When intermetallic CaLu<sub>2</sub>ZrCu<sub>4</sub> (R-3m) (+1.5% uniaxial strain along [0001]) is calculated with PBE, the average volume per atom is 19.8 Å3/atom.
When zincblende CTa (at 3 GPa) is calculated with PBE, the average volume per atom is 13.9 Å3/atom. When CTa (Fm-3m) at ambient pressure is measured, the volume is 11.04 Å³/atom (diffraction).
When the magnesium cadmium sulfide MgCd<sub>2</sub>S<sub>3</sub> (I-4m2) is calculated with LDA, the average volume per atom is 23.1 Å3/atom.
We ran CHGNet 0.3.0 (machine-learned potential) on the zirconium titanium oxide ZrTi<sub>2</sub>O<sub>6</sub> (C2) (-0.75% biaxial strain in the (100) plane) and found that its average volume per atom is 21.6 Å3/atom.
When the molybdenum tungsten oxide MoWO<sub>6</sub> (P4mm) is calculated with WC, the average volume per atom is 13.9 Å3/atom.
When Ge<sub>2</sub>Pt<sub>6</sub>Si (P-62m) (-1% uniaxial strain along [1-100]) is calculated with PBE, the average volume per atom is 15.5 Å3/atom.
When the nickel cobalt silicide NiCo<sub>3</sub>Si<sub>8</sub> (Cmmm) is calculated with PBEsol, the average volume per atom is 12.6 Å3/atom.
When the potassium lanthanum hafnium oxide KLaHf<sub>2</sub>O<sub>6</sub> (Fm-3m) is calculated with r2SCAN, the average volume per atom is 13.9 Å3/atom.
When the platinum magnesium oxide PtMgO<sub>2</sub> (R-3m) is calculated with PW91, the average volume per atom is 11.6 Å3/atom.
When TiO2 (P3221) (-1.5% biaxial strain in the (0001) plane) is calculated with rigid-ion Morse (force field), the average volume per atom is 18.7 Å3/atom. In the lab, unstrained TiO2 (P42/mnm) shows a volume of 10.41 Å³/atom (diffraction).
We ran rev-vdW-DF2 on cotunnite-type SnCl2 (Pnma) (+3% biaxial strain in the (100) plane) and found that its average volume per atom is 26.8 Å3/atom. When unstrained SnCl2 (Pnma) is measured, the volume is 26.49 Å³/atom (diffraction).
When GeO<sub>8</sub>Si<sub>3</sub> (C2) (-1.5% uniaxial strain along [010]) is calculated with rigid-ion Morse (force field), the average volume per atom is 14.2 Å3/atom.